Computed values

[LDA] L1₁-ordered PtCu, uniaxial strain ∥ [0001]: +2%, transverse dimensions constant: mean density of states in a window of roughly ±0.2 eV centred on E_F = 0.394 states/eV per atom, average Fermi velocity = 7.983 10⁵ m/s, E_strained − E_unstrained = 6.290 meV per atom, σ (uniaxial, tension positive) = 7.413 GPa
[PBE] CuGeO2, sheet, on the lattice of CuSnO2 (remark: doubtful): mean density of states in a window of roughly ±0.2 eV centred on E_F = 0.257 states/eV per atom
[PBEsol] ThPd2Si2 [I4/mmm], under biaxial strain of +2.4% in the (001) plane, other dimensions fixed: mean density of states in a window of roughly ±0.2 eV centred on E_F = 0.454 states/eV per atom, E_strained − E_unstrained = 19.89 meV per atom, average of the two in-plane principal stresses (tension taken as positive) = 7.109 GPa
[r2SCAN] WMo2 [Fmmm]: mean density of states in a window of roughly ±0.2 eV centred on E_F = 0.511 states/eV per atom, average Fermi velocity = 7.704 10⁵ m/s
[r2SCAN] face-centered cubic gold: mean density of states in a window of roughly ±0.2 eV centred on E_F = 0.272 states/eV per atom, average Fermi velocity = 14.16 10⁵ m/s, G_H = 18.36 GPa, VRH Young's modulus = 53.00 GPa, c11 = 169.4 GPa, c12 = 147.6 GPa; vs experiment: shear modulus 27 GPa (fcc), Young's modulus 78 GPa (293 K), C11 201.6 GPa (single crystal, 0 K), C12 163.8 GPa (fcc, single crystal, 298 K, adiabatic)
[PBEsol] Co3In2O2 [R-3m]: mean density of states in a window of roughly ±0.2 eV centred on E_F = 0.820 states/eV per atom, DOS spin polarization near E_F = -41.58 %, largest single-site spin moment (m_max) = 0.180 μ_B
[PBEsol] NiAs-type molybdenum mononitride, biaxial ε_∥ = +2.25%, (0001) plane: mean density of states in a window of roughly ±0.2 eV centred on E_F = 0.474 states/eV per atom, average Fermi velocity = 6.832 10⁵ m/s, E_strained − E_unstrained = 19.95 meV per atom, average of the two in-plane principal stresses (tension taken as positive) = 14.38 GPa
[LDA] Ni3Cu3Sn2 [R-3m]: mean density of states in a window of roughly ±0.2 eV centred on E_F = 0.435 states/eV per atom
[r2SCAN] Cs2ZrPAs [Immm]: mean density of states in a window of roughly ±0.2 eV centred on E_F = 1.130 states/eV per atom
[LDA] WN (tungsten mononitride) [P6_3/mmc], biaxial ε_∥ = -3%, (0001) plane: mean density of states in a window of roughly ±0.2 eV centred on E_F = 0.331 states/eV per atom
[PBEsol] rutile-type tungsten dioxide: mean density of states in a window of roughly ±0.2 eV centred on E_F = 0.279 states/eV per atom
[PBE] TaNbMo2Se8, atomically thin sheet, +0.75% in-plane uniaxial strain perpendicular to the shortest lattice vector: mean density of states in a window of roughly ±0.2 eV centred on E_F = 0.599 states/eV per atom, E_strained − E_unstrained = 0.598 meV per atom, 2D uniaxial stress σ (positive in tension) = 0.667 N/m
[PBE] LaMn2Ge2 [I4/mmm]: mean density of states in a window of roughly ±0.2 eV centred on E_F = 0.664 states/eV per atom, DOS spin polarization near E_F = -32.20 %, largest single-site spin moment (m_max) = 2.134 μ_B; vs experiment: ordered moment 3 μB (for Mn, 2 K, neutron diffraction)
[r2SCAN] AuInSe2 [P3m1]: mean density of states in a window of roughly ±0.2 eV centred on E_F = 0.171 states/eV per atom
[rev-vdW-DF2] Hg2SeTe [C2/m], on the lattice of Pb2SeTe: mean density of states in a window of roughly ±0.2 eV centred on E_F = 0.205 states/eV per atom
[LDA] TiC [P-6m2]: mean density of states in a window of roughly ±0.2 eV centred on E_F = 0.165 states/eV per atom, average Fermi velocity = 2.942 10⁵ m/s, energy difference ΔE vs. the rock salt (B1) structure = 733.5 meV per atom
[PBEsol] Hg5S2SeTe2 [I4mm]: mean density of states in a window of roughly ±0.2 eV centred on E_F = 0.496 states/eV per atom
[LAK] HfWS4 [Cmmm], at 1 GPa: mean density of states in a window of roughly ±0.2 eV centred on E_F = 0.717 states/eV per atom
[PBEsol] NiCu2Zn [P4/mmm], uniaxial strain ∥ [001]: +3%, transverse dimensions constant: mean density of states in a window of roughly ±0.2 eV centred on E_F = 0.297 states/eV per atom, E_strained − E_unstrained = 6.652 meV per atom, σ (uniaxial, tension positive) = 6.308 GPa
[LAK] ordered Sn0.25Si0.25Ge0.5 [R3m]: mean density of states in a window of roughly ±0.2 eV centred on E_F = 0.014 states/eV per atom
[AM05] Mn2PdZn [P4/mmm], biaxial ε_∥ = +1.2%, (001) plane (remark: not the ground state): mean density of states in a window of roughly ±0.2 eV centred on E_F = 0.661 states/eV per atom, average Fermi velocity = 4.223 10⁵ m/s, DOS spin polarization near E_F = -42.32 %, largest single-site spin moment (m_max) = 3.615 μ_B
[PBEsol+D3(BJ)] Ca2SnPBr3 [P4/mmm] (remark: doubtful: the k-mesh, or the interpolation on it, may be too coarse): mean density of states in a window of roughly ±0.2 eV centred on E_F = 0.101 states/eV per atom
[r2SCAN] PtNiAl3 [P3m1]: mean density of states in a window of roughly ±0.2 eV centred on E_F = 0.196 states/eV per atom
[PBEsol] InSb (indium antimonide), atomically thin sheet (remark: doubtful): mean density of states in a window of roughly ±0.2 eV centred on E_F = 0.485 states/eV per atom